Computed values

DFT-PBEsol predicts that triclinic Ca4ReN4 (space group P-1, No. 2) has a volume per atom of 14.9 Å^3/atom.

DFT-r2SCAN gives TiNbCu (space group P4/nmm) a volume per atom of 15.4 Å^3/atom.

DFT-r2SCAN gives spinel MgRh2O4 a volume per atom of 11.2 Å^3/atom. Experimentally, it has a volume of 11.08 Å³/atom (diffraction).

r2SCAN+rVV10 gives monoclinic Cs2TaCl4F2 (space group C2/m, No. 12) a volume per atom of 28.3 Å^3/atom.

DFT-HSE06 gives hexagonal HfMoN2 (space group P6_3/mmc, No. 194) a volume per atom of 10.9 Å^3/atom.

DFT-r2SCAN gives monoclinic Nb2SbS2 (space group P2_1/m, No. 11) a volume per atom of 20.8 Å^3/atom.

optB86b-vdW predicts that rhombohedral ScInTe3 (space group R3m, No. 160) has a volume per atom of 32.8 Å^3/atom.

DFT-r2SCAN gives tetragonal Y2Au2In (space group P4/mbm, No. 127) a volume per atom of 23.4 Å^3/atom.

DFT-r2SCAN gives Co21Sn2B6 (space group Fm-3m) a volume per atom of 10.0 Å^3/atom.

DFT-r2SCAN predicts that La2Ni3 (space group Cmce) has a volume per atom of 18.9 Å^3/atom. When La2Ni3 (Cmce) is measured, the volume is 19.68 Å³/atom (diffraction).

DFT-r2SCAN gives Ca2ZnO3 (space group Cmc21) a volume per atom of 14.7 Å^3/atom.

r2SCANh gives monoclinic Zn2Al2S5 (space group P2_1, No. 4) a volume per atom of 20.8 Å^3/atom.

DFT-r2SCAN gives rhombohedral potassium strontium sulfate (K2Sr(SO4)2) (space group R-3m, No. 166) a volume per atom of 13.8 Å^3/atom.

r2SCAN+rVV10 gives GdAgTe2 (space group P-421m) a volume per atom of 29.8 Å^3/atom.

B3LYP gives monoclinic barium tellurite (BaTeO3) (space group P2_1/m, No. 11) a volume per atom of 19.8 Å^3/atom. Measurements on it find a volume of 18.76 Å³/atom (diffraction).

r2SCAN+rVV10 gives tetragonal PrZnSbO (space group P4/nmm, No. 129) a volume per atom of 20.8 Å^3/atom.

r2SCAN+rVV10 gives orthorhombic BaCaMgSb2 (space group Cmc2_1, No. 36) a volume per atom of 33.1 Å^3/atom.

DFT-r2SCAN gives tetragonal Y2CoIn8 (space group P4/mmm, No. 123) a volume per atom of 22.9 Å^3/atom.

DFT-r2SCAN gives orthorhombic CuHgSI (space group Pna2_1, No. 33) a volume per atom of 26.5 Å^3/atom. As measured, it has a volume of 26.11 Å³/atom (diffraction).

DFT-r2SCAN gives tetragonal Ti2WGe2 (space group P4/mbm, No. 127) a volume per atom of 15.5 Å^3/atom.

DFT-r2SCAN gives zinc-blende magnesium telluride a volume per atom of 33.8 Å^3/atom. Measurements on MgTe (P63mc) find a volume of 33.00 Å³/atom (diffraction).

r2SCAN+rVV10 predicts that sphalerite-type cadmium selenide has a volume per atom of 28.4 Å^3/atom. Experiment gives CdSe (P63mc) a volume of 28.05 Å³/atom (diffraction).

DFT-r2SCAN gives CaPtSi3 (space group I4mm) a volume per atom of 17.6 Å^3/atom.

r2SCAN+rVV10 predicts that tetragonal Ag4Au3Ga (space group I4/mmm, No. 139) has a volume per atom of 16.9 Å^3/atom.